Relaxed structures from a DFT study of ZnO (P63mc) with Tl on 1.39% of the Zn sites (5.9×10²⁰ cm⁻³); periodic array of neutral dopants, at the undoped r2SCAN lattice

They can include metastable forms, forms that only their symmetry keeps from distorting, and reference structures, such as a clean host or a free molecule. Many lattices were held, and may come from another functional.

A doped cell at another concentration (36 O, 1 Tl and 35 Zn atoms, net moment 0.7 μB), relaxed in r2SCAN on the undoped crystal's lattice:
72
Lattice="9.7064 0 0 4.8532 8.406 0 0 0 10.4233" pbc="T T T"
Zn 6.443 1.903 0.008
Zn 9.734 1.903 0.01
Zn 4.87 4.629 0.008
Zn 11.308 4.629 0.01
Zn 6.514 7.477 0.009
Zn 9.663 7.478 0.008
Tl 12.942 7.473 0.053
O 3.236 1.866 1.972
O 6.476 1.865 1.983
O 9.703 1.866 1.984
O 4.854 4.673 1.982
O 8.089 4.669 1.966
O 11.325 4.674 1.984
O 6.469 7.468 1.983
O 9.712 7.469 1.983
O 12.945 7.472 2.315
Zn 1.62 0.935 2.601
Zn 4.852 0.934 2.601
Zn 3.236 3.732 2.601
Zn 6.477 3.738 2.599
Zn 9.701 3.739 2.6
Zn 8.091 6.531 2.598
Zn 8.089 0.994 2.692
Zn 4.908 6.506 2.692
Zn 11.274 6.508 2.692
O 1.626 0.938 4.572
O 4.845 0.938 4.572
O 3.235 3.725 4.572
O 6.477 3.738 4.569
O 9.702 3.738 4.57
O 8.09 6.532 4.568
O 8.089 0.961 4.657
O 4.878 6.522 4.657
O 11.3 6.523 4.656
Zn 3.235 1.867 5.224
Zn 6.446 1.881 5.212
Zn 9.733 1.882 5.211
Zn 4.853 4.638 5.212
Zn 11.325 4.639 5.213
Zn 8.089 4.67 5.208
Zn 6.497 7.487 5.211
Zn 9.682 7.487 5.211
Zn 12.943 7.471 5.192
O 3.236 1.868 7.198
O 6.445 1.879 7.177
O 9.734 1.879 7.177
O 4.851 4.641 7.177
O 11.33 4.641 7.179
O 8.09 4.67 7.182
O 6.495 7.49 7.177
O 9.685 7.49 7.177
O 12.944 7.472 7.195
Zn 8.09 0.963 7.726
Zn 4.881 6.522 7.725
Zn 11.3 6.523 7.726
Zn 1.621 0.936 7.827
Zn 4.851 0.936 7.826
Zn 3.237 3.732 7.827
Zn 6.476 3.738 7.818
Zn 9.704 3.737 7.819
Zn 8.09 6.534 7.818
O 8.089 1.148 9.69
O 5.037 6.431 9.689
O 11.14 6.432 9.69
O 1.617 0.933 9.806
O 4.853 0.934 9.806
O 3.235 3.735 9.807
O 6.479 3.74 9.788
O 9.7 3.74 9.789
O 8.089 6.53 9.788
Zn 3.235 1.867 10.421
Zn 8.09 4.67 10.409

A doped cell (72 O, 1 Tl and 71 Zn atoms, net moment 0.8 μB), relaxed in r2SCAN on the undoped crystal's lattice:
144
Lattice="-9.7064 -5.604 0 -9.7064 5.604 0 0 0 -15.6349" pbc="T T T"
Zn -12.978 -3.677 -15.633
Zn -9.67 -3.677 -15.633
Zn -17.726 -0.932 -15.633
Zn -14.56 -0.934 -15.625
Zn -8.089 -0.934 -15.625
Zn -4.923 -0.932 -15.633
Tl -1.618 -0.934 -15.611
Zn -12.975 1.807 -15.633
Zn -9.673 1.807 -15.633
O -12.938 -3.73 -13.656
O -9.71 -3.73 -13.656
O -6.479 -3.741 -13.658
O -11.324 -0.925 -13.658
O -4.857 -0.94 -13.656
O -12.949 1.868 -13.656
O -9.7 1.868 -13.656
O -6.463 1.863 -13.658
O -8.085 4.664 -13.656
O -14.56 -0.934 -13.649
O -8.089 -0.934 -13.649
O -1.618 -0.934 -13.357
Zn -8.097 -4.675 -13.025
Zn -11.324 -4.608 -12.952
Zn -12.939 -1.858 -13.025
Zn -9.709 -1.858 -13.025
Zn -6.478 -1.875 -13.025
Zn -3.289 -1.899 -12.952
Zn -14.57 0.931 -13.025
Zn -11.324 0.943 -13.025
Zn -8.079 0.931 -13.025
Zn -4.845 0.929 -13.025
Zn -9.653 3.705 -12.952
Zn -6.464 3.729 -13.025
O -16.176 -1.868 -11.051
O -12.943 -1.867 -11.051
O -9.705 -1.867 -11.051
O -6.473 -1.868 -11.051
O -14.56 0.932 -11.051
O -8.088 0.932 -11.051
O -8.089 -4.67 -11.049
O -11.324 -4.645 -10.987
O -3.257 -1.88 -10.987
O -11.324 0.934 -11.049
O -4.853 0.934 -11.049
O -9.685 3.724 -10.987
Zn -12.957 -3.726 -10.399
Zn -9.692 -3.726 -10.399
Zn -6.469 -3.735 -10.428
Zn -17.779 -0.926 -10.399
Zn -14.56 -0.934 -10.425
Zn -11.324 -0.937 -10.428
Zn -8.089 -0.934 -10.425
Zn -4.87 -0.926 -10.399
Zn -1.618 -0.934 -10.43
Zn -12.944 1.85 -10.399
Zn -9.705 1.85 -10.399
Zn -6.473 1.869 -10.428
O -6.47 -3.735 -8.455
O -14.56 -0.934 -8.452
O -11.324 -0.935 -8.455
O -8.089 -0.934 -8.452
O -6.472 1.869 -8.455
O -12.947 -3.731 -8.428
O -9.702 -3.731 -8.428
O -17.788 -0.933 -8.428
O -4.86 -0.933 -8.428
O -1.618 -0.934 -8.44
O -12.944 1.861 -8.428
O -9.704 1.861 -8.428
Zn -8.082 -4.666 -7.819
Zn -12.941 -1.858 -7.819
Zn -9.707 -1.858 -7.819
Zn -6.479 -1.874 -7.819
Zn -3.235 -1.868 -7.821
Zn -14.568 0.93 -7.819
Zn -11.324 0.926 -7.819
Zn -8.08 0.93 -7.819
Zn -4.86 0.938 -7.819
Zn -1.618 0.934 -7.821
Zn -9.707 3.736 -7.821
Zn -6.463 3.73 -7.819
O -11.324 -4.667 -5.838
O -8.082 -4.666 -5.848
O -12.941 -1.858 -5.847
O -9.708 -1.858 -5.847
O -6.479 -1.874 -5.847
O -3.238 -1.869 -5.838
O -14.569 0.93 -5.847
O -11.324 0.926 -5.848
O -8.079 0.93 -5.847
O -4.86 0.938 -5.848
O -9.704 3.735 -5.838
O -6.463 3.73 -5.847
Zn -12.952 -3.727 -5.239
Zn -9.696 -3.727 -5.239
Zn -6.47 -3.735 -5.208
Zn -17.782 -0.93 -5.239
Zn -14.56 -0.934 -5.215
Zn -11.324 -0.935 -5.208
Zn -8.089 -0.934 -5.215
Zn -4.866 -0.93 -5.239
Zn -1.618 -0.934 -5.227
Zn -12.944 1.855 -5.239
Zn -9.704 1.855 -5.239
Zn -6.472 1.869 -5.208
O -9.684 -3.723 -3.264
O -17.773 -0.921 -3.264
O -4.875 -0.921 -3.264
O -12.942 1.842 -3.264
O -9.707 1.842 -3.264
O -3.258 1.881 -3.264
O -6.467 -3.734 -3.234
O -14.56 -0.934 -3.244
O -11.324 -0.938 -3.234
O -8.089 -0.934 -3.244
O -1.618 -0.934 -3.227
O -6.474 1.87 -3.234
Zn -11.324 -4.634 -2.697
Zn -3.267 -1.886 -2.697
Zn -9.675 3.718 -2.697
Zn -8.086 -4.669 -2.614
Zn -16.173 -1.867 -2.614
Zn -12.945 -1.865 -2.614
Zn -9.703 -1.865 -2.614
Zn -6.476 -1.867 -2.614
Zn -14.561 0.929 -2.614
Zn -11.324 0.931 -2.614
Zn -8.087 0.929 -2.614
Zn -4.855 0.935 -2.614
O -11.324 -4.438 -0.73
O -3.436 -1.984 -0.73
O -9.506 3.62 -0.73
O -8.099 -4.676 -0.63
O -16.139 -1.885 -0.637
O -6.509 -1.885 -0.637
O -12.946 -1.827 -0.637
O -9.702 -1.827 -0.637
O -14.593 0.91 -0.637
O -11.324 0.946 -0.63
O -8.055 0.91 -0.637
O -4.843 0.928 -0.63
Zn -6.478 -3.74 -0.004
Zn -11.324 -0.926 -0.004
Zn -6.464 1.864 -0.004
